| compound | symmetry | case | functional | result | experiment |
|---|---|---|---|---|---|
| Ti2ZnMgO6 | #146 | - | HSE06 | calculated smallest valence-to-conduction band separation at the same k-point 4.93 eV | - |
| Cs2AlH5 | I4mm | - | HSE06 | calculated smallest valence-to-conduction band separation at the same k-point 2.89 eV | - |
| D03 Fe3Ge | - | - | PBE | current spin polarisation (positive for majority spin) 28 %; squared plasma energy (ħω_p)² of the majority spin channel less that of the minority channel 5.6 eV² | - |
| double perovskite ScBa2SbO6 | - | - | r2SCAN, of the electrons alone, at long wavelengths | birefringence δ 0.000; refractive index n 2.050 | - |
| PbFCl-type CaHBr | - | - | r²SCAN | ρ 3.32 g/cm3; energy above the lowest-energy combination of other phases -36 meV per atom; energy of cohesion 3.45 eV atom⁻¹ | density 3.38 g/cm³ (PbClF type, 298 K) |
| Cd2LaSbO6 | #146 | - | HSE06 | calculated energy band gap 3.45 eV | - |
| scheelite-type ReRbO4 | - | - | r²SCAN | clamped-ion dielectric permittivity ε(∞) 2.57; wavenumber of the lowest optical phonon at the Γ point 45 cm⁻¹ | - |
| InLuO2 | #160 | - | HSE06 | calculated energy band gap 0.91 eV | - |
| 1H-AlCaSi | - | - | anisotropic Eliashberg theory in r2SCAN | r2SCAN superconducting critical temperature from the anisotropic Eliashberg equations 5.7 K | superconducting temperature 6.5 K (by susceptibility, resistivity and heat capacity, on a single crystal) |
| β-HgCu2I4 | #121 | - | r2SCAN+rVV10 | electron band mass 0.27 m_0 | - |
| MgBaGe | #129 | - | r2SCAN with spin-orbit coupling | E_inv (r2SCAN, negative for inverted bands) -0.47 eV | - |
| CuSi2P3 | Imm2 | - | PBEsol, quasi-harmonic to first order | average linear thermal expansion coefficient at 300 K (PBEsol) 4.3 10⁻⁶/K; average linear thermal expansion coefficient from 300 to 1000 K calculated with PBEsol 5.4 10⁻⁶/K; average Grüneisen parameter at 300 K (PBEsol) 0.69 | - |
| LiYCSe | C2/m | - | rev-vdW-DF2 | net spin moment 0.00 Bohr magnetons per atom | - |
| Na3TbHg2Pb2 | Fmm2 | - | r²SCAN | ρ 8.40 g/cm3; DOS at EF 0.256 per eV per atom | - |
| Hg2Ta2O7 | C2/c | - | r²SCAN | net spin moment 0.00 Bohr magnetons per atom | - |
| rhombohedral LaAlO3 | R-3c | temperature: 600 | Boltzmann equation in PET-MAD (on a structure that the potential relaxed and DFT didn't) | isotropic average of the lattice thermal conductivity κl at 600 K from MLP-based BTE calculations 6.60 W/(m·K); maximum directional lattice thermal conductivity κ_lat at T = 600 K (BTE with MLIP force constants) 7.00 W/(m·K); smallest eigenvalue of κ_lat (ML potential, phonon BTE, T = 600 K) 6.40 W/(m·K); κph anisotropy ratio (max/min, 600 K, MLFF + BTE) 1.10; κL,avg (600 K, isotopically pure, BTE, MLIP) 6.60 W/(m·K); mean frequency-normalised phonon linewidth at 600 K from MLIP-based Boltzmann transport 4.6 % | - |
| Cu4H | #221 | - | r²SCAN | net spin moment 0.00 Bohr magnetons per atom | - |
| CaCd(SeCN)4 | P-1 | - | r²SCAN | atomic volume 22.3 Å³ per atom | - |
| LiBiOI2 | P4/nmm | - | rev-vdW-DF2 | atomic volume 25.5 Å³ per atom | - |
| Cu5Li9Si5 | #82 | - | r2SCAN, for the best-conducting or the mean polarisation | lowest plasmon energy for the electric field along the most conductive direction or averaged over directions 2.65 eV | - |
| Tl2Se | #97 | - | r2SCAN+rVV10 | ΔEf -0.41 eV atom⁻¹ | Tl2Se (phase not stated): formation enthalpy -22.12 kcal/mol (298 K) |
| NaBBr4 | #121 | - | r2SCAN, of the electrons alone, at long wavelengths | birefringence δ 0.011; refractive index n 1.745 | - |
| K3Au3P2 | R-3m | - | G0W0@r2SCAN | calculated difference between the direct and fundamental G0W0 band gaps without excitonic effects 0.03 eV | - |
| CdLi4As2 | #25 | - | r2SCAN+rVV10 | calculated Kane parameter Ep for the transition across the lowest direct bandgap 4.83 eV; calculated blueshift of the optical absorption onset from the electronic band gap 0.12 eV | - |